rhombohedral Ti2WMoC4 (space group R3m, #160) / r²SCAN / average volume per atom: 10.2 Å³/atom
orthorhombic ScCuO2 (space group Cmcm, #63) / r²SCAN / average volume per atom: 12.8 Å³/atom; vs experiment: ScCuO2 (P63/mmc): volume 12.79 Å³/atom (250 K, diffraction)
orthorhombic Ti5ReMo2 (space group Pmm2, #25) / HSE / average volume per atom: 16.1 Å³/atom
monoclinic Ca2Au2Al (space group C2/c, #15) / PET-OMat-S (machine-learned potential) / average volume per atom: 23.9 Å³/atom
tetragonal LiUN2 (space group I41/amd, #141) / GGA-PBEsol / average volume per atom: 12.9 Å³/atom; vs experiment: volume 13.31 Å³/atom (diffraction)
orthorhombic Co2Ru4Ge2Si (space group Amm2, #38) / HISS / average volume per atom: 13.3 Å³/atom
rhombohedral ZnCdGe2O6 (space group R3, #146) / SevenNet-l3i5+D3(BJ) (machine-learned potential) / average volume per atom: 10.3 Å³/atom
orthorhombic cadmium telluride (space group Pbca, #61) / GGA-PBEsol / average volume per atom: 36.1 Å³/atom; vs experiment: CdTe (F-43m): volume 34.01 Å³/atom (diffraction)